## ordered Mg0.5Hg0.5Te [Pmn21], +0.75% uniaxial strain along [010]
r²SCAN results
electron effective mass: 0.11 electron masses

## SnBaO3 [Pm-3m], at 12 GPa
GGA-PBEsol results
bulk modulus: 207 GPa
measured: SnBaO3 (cubic perovskite, Pm-3m): bulk modulus = 176 GPa (powder, 300 K, high-pressure synchrotron x-ray diffraction)

## GaIrCr [P3m1]
GGA-PBEsol results
remark: doubtful
formation energy: -0.20 eV per atom

## ordered PbS0.5Te0.5 [P-1]
HSE results
lattice constant a: 4.401 Å
lattice constant b: 7.603 Å
lattice constant c: 7.675 Å
density: 7.860 g/cm³
mean distance to the nearest neighbour: 3.051 Å

## CuPN2 [I-42d], +2.4% biaxial strain in the (001) plane, other dimensions held
GGA-PBEsol results
median energy of the optical transitions: 6.985 eV
energy relative to the unstrained cell: 13.78 meV/atom
mean in-plane stress, positive in tension: 10.17 GPa

## Zn3Pb2S5 [R3m], at 1.5 GPa
PET-OMAD-S (machine-learned potential) results
volume: 23.3 Å³ per atom

## Zn2CuRu [Fm-3m]
GGA-PBEsol results
density of states within about 0.2 eV of the Fermi level: 0.304 states/eV per atom
mean Fermi velocity: 6.176 10⁵ m/s
energy relative to the P4/mmm structure: 85.69 meV/atom

## La2Pt3Zn3 [Amm2]
r²SCAN results
density of states within about 0.2 eV of the Fermi level: 0.523 states/eV per atom

## Bi2SnCd [P4/mmm]
PET-OMat-S (machine-learned potential) results
shear modulus (Hill average): 8.77 GPa
Young's modulus (Hill average): 24.80 GPa
elastic constant C11: 58.06 GPa
elastic constant C12: 54.32 GPa
elastic constant C13: 28.06 GPa
elastic constant C33: 92.04 GPa

## ZrSnBr6 [C2/m]
PET-OMat-S+D3(BJ) (machine-learned potential) results
formation energy: -1.43 eV per atom

## C6H6Cl6FeO9Ru2 [P-1], at 1 GPa
vdW-DF-cx results
largest spin moment on one atom: 3.516 μB

## MnNb2Te4 [C2/m], spins parallel
mBEEF results
magnetic moment: 0.64 μB per atom